DFT results

formula & space group & case & method & remark & result & experiment \\
\hline
Fe4Ni & I4/m & (110) surface, 13.5 Å film & r2SCAN+rVV10 & - & density of states within about 0.2 eV of the Fermi energy 0.760 states/eV per atom; near-E$_{F}$ spin polarization -65.15 %; largest on-site spin moment 3.193 μB & - \\
NiBNBi & P4/nmm & atomically thin sheet, 1 layer & PBE+D3(BJ) & - & mean nearest-neighbor separation 1.882 Å; vertical height h between the lowest and highest atoms 5.173 Å; unit-cell edge length a 3.620 Å & - \\
RbLaCl$_{4}$ & R$\bar{3}$m & (11$\bar{2}$0) face, 7.6 Å film & PBE0@PBE & - & ionization energy 8.48 eV & - \\
TiPtSiGe & Pmn21 & (100) surface, 3.6 Å film & r2SCAN & - & CBM depth below vacuum 4.13 eV & - \\
Ga$_{3}$Al$_{3}$As$_{3}$SbP$_{2}$ & P31m & - & PBEsol & doubtful & ε(0) 13.1 & - \\
HfTaB$_{2}$ & P4/mmm & - & PET-OMAD-S (machine-learned potential) & - & volume per atom 12.7 Å³ per atom & - \\
Al6C3N2 & R-3m & neutral N-on-Al antisite (next to 1 C and 3 N), 33-atom cell, from the pure elements & PBE+D3(BJ) & doubtful: it includes the strain energy of another functional's geometry & formation energy 5.20 eV & - \\
CaFe$_{2}$P$_{2}$ & I4/mmm & - & r2SCAN & - & density of states within about 0.2 eV of the Fermi energy 0.387 states/eV per atom & - \\
zinc-blende tantalum carbide & - & (110) face, 10.2 Å film & r2SCAN & doubtful: it includes the strain energy of another functional's geometry & surface formation energy 2.43 J m⁻² & TaC (phase not stated): mean surface energy 1.29 J/m² (1373 K) \\
iron diantimonide & Pnnm & (001) face, 7.8 Å film & LDA & doubtful & electron work function 4.39 eV & - \\
SrSiN$_{2}$ & Cmce & - & PBE & - & theoretical bandgap 2.69 eV & SrSiN2 (P21/c): optical gap 4.2 eV (roughly, at an unstated temperature) \\
NbRu$_{2}$Al & P4/mmm & neutral Al vacancy (V$_{\mathrm{Al}}$), 32-atom cell & LDA & - & average outward displacement of the defect's nearest neighbors 0.013 Å; maximum displacement of a host atom from its unrelaxed position 0.073 Å & - \\
PAsO$_{4}$ & Pnma & - & PBEsol+D3(BJ) & - & theoretical bandgap 4.74 eV & - \\
FeB & Pnma & (001) surface, 7.9 Å film & optB88-vdW & - & net magnetic moment μ 0.81 μ_B/atom & - \\
1T-titanium diselenide & P$\bar{3}$m1 & - & optB86b-vdW & - & density of states within about 0.2 eV of the Fermi energy 0.316 states/eV per atom; mean Fermi speed 4.171 10⁵ m/s & - \\
InGa$_{3}$P$_{3}$As & P1 & neutral native In interstitial (In$_{\mathrm{i}}$), 32-atom cell, from the pure elements & r2SCAN & - & formation energy 4.68 eV & - \\